First-principles data

Crystal  Space group  Functional  Remark  Result  experiment
NaNi2TeO6  P1, #1  r²SCAN+rVV10  -  formation enthalpy -1.31 eV per atom  -
LiTlZnSe2  P3m1, #156  r²SCAN  -  atomic volume 24.0 Å^3/atom  -
TlTiF4  C2/c  r²SCAN+rVV10  the magnetic order is undecided  max. atomic moment 0.70 μ_B; μ_0M_s 0.13 T; energy advantage of parallel spin alignment over the best alternative arrangement 0.0 meV per magnetic atom  -
LaRu3Si2  Cccm  r²SCAN  -  magnetization M 0.00 μB per atom  -
RbVCl3  P6_3/mmc, #194  constrained RPA (on PBEsol's bands without spin)  -  constrained-RPA on-site interaction U for the frontier d manifold 4.4 eV; Hund's exchange JH of the frontier d bands from constrained RPA 0.40 eV; frontier d-band interaction-to-bandwidth ratio U/W (cRPA) 1.37; ratio of the intersite electron-transfer energy cost to the hopping-induced orbital broadening 5.10  -
hcp gallium  P6_3/mmc, #194  r²SCAN  -  crystal density 6.44 g cm⁻³; cohesive energy 2.68 eV per atom; N(EF) 0.38 per eV per atom  Ga (Cmce): density 5.9 g/cm³ (298 K, rounded value); Ga (phase not stated): cohesive energy 66 kcal/mol, or 2.86 eV per atom (heat of vaporization to atoms)
rock-salt zirconium monosulfide  -  r²SCAN  -  magnetization M 0.00 μB per atom  -
SrGe(BO3)2  R-3  AFQMC on cohesion (with the RPA's size correction)  -  auxiliary-field QMC cohesive energy E_coh 6.06 eV per atom; fraction of the cohesive energy due to electron correlation 31 %  -
antimony selenoiodide  I4_1md, #109  HSE06  -  calculated Eg 1.80 eV  SbSeI (Pnma): band gap 1.66 eV
NbMnSi  Pnma, #62  r²SCAN  -  atomic volume 14.1 Å^3/atom  NbMnSi (P-62m): volume 14.07 Å³/atom (diffraction)
Heusler Co2NbAl  Fm-3m  r²SCAN  -  formation enthalpy -0.46 eV per atom  -
BaLaTi2O6  P4/mmm, #123  r²SCAN  -  crystal density 6.24 g cm⁻³; signed distance to the hull of all other phases (positive above) -12 meV atom⁻¹; cohesive energy 6.74 eV per atom; N(EF) 0.28 per eV per atom  -
bismuth niobate  Cmc2_1, #36  r²SCAN+rVV10  -  calculated Eg 2.70 eV  BiNbO4 (phase not stated): band gap 2.6 eV
CaNbF7  Imma, #74  HSE06  -  formation enthalpy -3.52 eV per atom  -
ZrHgAs2  P-4m2, #115  r²SCAN  -  magnetization M 0.00 μB per atom  -
Li4Ge  P2_13, #198  r²SCAN  -  crystal density 2.06 g cm⁻³; signed distance to the hull of all other phases (positive above) 3 meV atom⁻¹; cohesive energy 2.37 eV per atom  -
Ca3Zn4Si2  Imm2  r²SCAN  -  crystal density 4.07 g cm⁻³; signed distance to the hull of all other phases (positive above) 71 meV atom⁻¹; cohesive energy 2.77 eV per atom; N(EF) 0.37 per eV per atom  -
enargite-type copper thiophosphate  -  HSE06  -  calculated Eg 2.25 eV  -
europium carbodiimide  I4/mcm, #140  r²SCAN+U, with Eu²⁺ and U = 5 eV  -  position of the lowest unoccupied 4f level (r2SCAN+U) 11.6 eV; energy position of the topmost occupied 4f state from r²SCAN+U 1.0 eV  -
NaGaSe2  Pna2_1, #33  PBE  -  atomic volume 28.1 Å^3/atom  -
NaMgCl3  R-3  r²SCAN+rVV10  -  atomic volume 22.3 Å^3/atom  -
TlAgF6  P4_2/m, #84  r²SCAN  -  calculated direct band gap 1.00 eV  -
BaCdOS  P63mc  r²SCAN+rVV10  -  atomic volume 23.5 Å^3/atom  -
sodium tetrafluoroborate  I-4, #82  PBE  -  shear modulus μ 1 GPa; Young's modulus 2 GPa  -